Calculated properties

Calculations on Hg$_{3}$Zn$_{3}$S$_{2}$Se$_{4}$ in P3m1, #156 with TASK yield a calculated band gap of 0.81 eV.

With HSE06, we obtain for PbSrBiSbO6 in F-43m a lattice constant a of 8.472 Å, a density of 7.882 g/cm³ and a mean distance to the nearest neighbour of 2.207 Å.

With GGA-PBEsol, we obtain for MnFePdNi9 in P4mm a density of states within about 0.4 eV of the Fermi level of 1.190 states/eV per atom, a spin polarisation near the Fermi level of -30.87 % and a largest spin moment on one atom of 3.163 μB.

Calculations on SnGeIn$_{2}$O$_{5}$ in P3m1, #156 with rev-vdW-DF2 (remark: doubtful: the gap is so narrow that the bands may be inverted) yield an electron effective mass of 0.16 electron masses.

Calculations on bismuth selenide (Bi$_{6}$Se$_{5}$) in C2/m, #12 with r²SCAN yield a volume of 29.8 Å³ per atom.

Calculations on C$_{4}$H$_{7}$BrINS$_{2}$ in Cc, #9 (-4.5% strain applied along the [100] axis) with r²SCAN+D3(BJ) (remark: doubtful) yield an electron effective mass of 6.66 electron masses.

With GGA-PBEsol, we obtain for LiIrNiGa intermetallic in F$\bar{4}$3m, #216 (with the lattice vectors of MgIrNiGa) a density of states within about 0.2 eV of the Fermi level of 0.395 states/eV per atom, a mean Fermi velocity of 5.865 10⁵ m/s, a shear modulus (Hill average) of 52.65 GPa, a Young's modulus (Hill average) of 135.2 GPa, an elastic constant C11 of 144.3 GPa and an elastic constant C12 of 83.90 GPa.

Calculations on KAlSiO4 in I-4 (-0.5% biaxial strain in the (001) plane) with mBJ yield an onset of strong absorption (10 per μm) of 9.504 eV, a reflectance at 589 nm of 2.919 %, a refractive index at 589 nm of 1.412, an extinction coefficient at 589 nm of 0.000, a refractive index at 193 nm of 1.486 and an extinction coefficient at 193 nm of 0.000. Experimentally, unstrained KAlSiO4 (kaliophilite) has a refractive index of 1.532 (at 589 nm, single tabulated index).

Calculations on Sc5Sb in Cmmm with MACE-MPA-0 (machine-learned potential) yield a bulk modulus of 58 GPa.

With MACE-MPA-0 (machine-learned potential), we obtain for CrTa4NbB6 in P2/m a volume of 11.6 Å³ per atom.

With PBEsol+U, we obtain for ordered Cd$_{0.5}$Zn$_{0.5}$S$_{0.5}$Se$_{0.5}$ in P6$_{3}$mc, #186 ((10$\bar{1}$0)-plane biaxial strain: +2%) a calculated smallest direct gap of 0.955 eV. When Cd0.5Zn0.5S0.5Se0.5 (wurtzite, P63mc) is measured, the band gap is 2.45 eV (film, 300 K, optical transmission).

Calculations on ordered BiSbS$_{0.5}$Te$_{2.5}$ in P2/m, #10 ((001)-plane biaxial strain: +1.5%) with r²SCAN+D3(BJ) yield a volume of 33.0 Å³ per atom.

With PET-OMat-S (machine-learned potential), we obtain for WRu$_{2}$Pt intermetallic in Amm2, #38 ((001)-plane biaxial strain: -1%) an energy relative to the unstrained cell of 4.278 meV/atom and a mean in-plane stress, positive in tension of -4.728 GPa.

Calculations on cobalt palladium silicide (Co$_{4}$PdSi$_{5}$) in P4/m, #83 with HSE06 (remark: doubtful) yield a formation energy of -0.24 eV per atom.

With HSE06, we obtain for ordered Zn$_{0.2}$Hg$_{0.8}$S$_{0.8}$Se$_{0.2}$ in P1, #1 (with the lattice vectors of ZnCd$_{4}$S$_{4}$Se) a calculated smallest direct gap of 0.757 eV.

With PET-OMat-S (machine-learned potential), we obtain for calcium gold antimonide (CaAuSb) in P6$_{3}$mc, #186 ((10$\bar{1}$0)-plane biaxial strain: +0.8%) an energy relative to the unstrained cell of 0.675 meV/atom and a mean in-plane stress, positive in tension of 0.537 GPa.

With rVV10, we obtain for magnesium scandium arsenide (Mg$_{2}$ScAs$_{2}$) in P$\bar{3}$m1, #164 a calculated band gap of 0.00 eV.

Calculations on MgGeAs$_{2}$ in I$\bar{4}$2d, #122 (P = 0.5 GPa) with GGA-PBEsol yield a bulk modulus of 59 GPa.

Calculations on Ba3Sc2Cu2O5S2 in I4/mmm (-1% biaxial strain in the (110) plane) with r²SCAN yield a lattice constant a of 4.138 Å, a lattice constant c of 26.92 Å, a density of 5.570 g/cm³, a mean distance to the nearest neighbour of 2.304 Å, a shortest distance from Ba to its first shell of neighbours of 2.676 Å and a longest distance from Ba to its first shell of neighbours of 3.063 Å. In the lab, unstrained Ba3Sc2Cu2O5S2 (I4/mmm) shows a = 4.145, c = 27.124 Å (synchrotron powder XRD).

Calculations on ordered K$_{0.5}$Rb$_{0.5}$UO$_{3}$ in Fm$\bar{3}$m, #225 with r²SCAN yield a volume of 16.1 Å³ per atom.

Calculations on zirconium niobium tin sulfide (Zr$_{2}$NbSnS$_{8}$) in P2/m, #10 with r²SCAN+D3(BJ) yield a formation energy of -1.35 eV per atom.

Calculations on Zn$_{2}$SnPbAs$_{2}$Sb$_{2}$ in Ama2, #40 with r²SCAN yield a formation energy of -0.10 eV per atom.

With r²SCAN, we obtain for LaRuFeSi2 in I-4m2 a volume of 17.1 Å³ per atom.

With r²SCAN, we obtain for tungsten silicide (WSi) in P2$_{1}$3, #198 a calculated band gap of 0.00 eV.

With mBEEF, we obtain for lanthanum cobalt germanide (LaCoGe) in P4/nmm, #129 a density of states within about 0.2 eV of the Fermi level of 0.607 states/eV per atom, a spin polarisation near the Fermi level of -4.01 % and a largest spin moment on one atom of 0.708 μB.

With HSEsol, we obtain for silver cobalt tin sulfide (Ag$_{2}$CoSnS$_{4}$) in I$\bar{4}$, #82 ((001)-plane biaxial strain: -1%) a largest spin moment on one atom of 2.502 μB.

Calculations on gamma′-Ni$_{3}$Al in Pm$\bar{3}$m, #221 (+1.6% axial strain along [111] at fixed cross-section) with EAM (force field) yield an energy relative to the unstrained cell of 3.133 meV/atom and a uniaxial stress, positive in tension of 5.617 GPa.

With GGA-PBEsol, we obtain for FeCoNi4 in P21/m a magnetic moment of 1.11 μB per atom.

With SG4, we obtain for MgScRhPt intermetallic in P4$_{2}$/mmc, #131 a volume of 15.8 Å³ per atom.

Calculations on Y2Zn17 in R-3m (-1.2% biaxial strain in the (0001) plane) with BEEF-vdW yield a volume of 16.1 Å³ per atom. Experimentally, unstrained Y2Zn17 (R-3m) has a volume of 16.07 Å³/atom (diffraction).

With HSE06+D3, we obtain for CSe2 in R-3c a calculated smallest direct gap of 3.395 eV.

Calculations on Mn2CoAl in F-43m with r²SCAN yield a lattice constant a of 5.907 Å, a density of 6.311 g/cm³, a mean distance to the nearest neighbour of 2.558 Å, a shortest distance from Al to its first shell of neighbours of 2.558 Å and a longest distance from Al to its first shell of neighbours of 2.558 Å. When it is measured, a = 5.839 Å (polycrystal, powder XRD).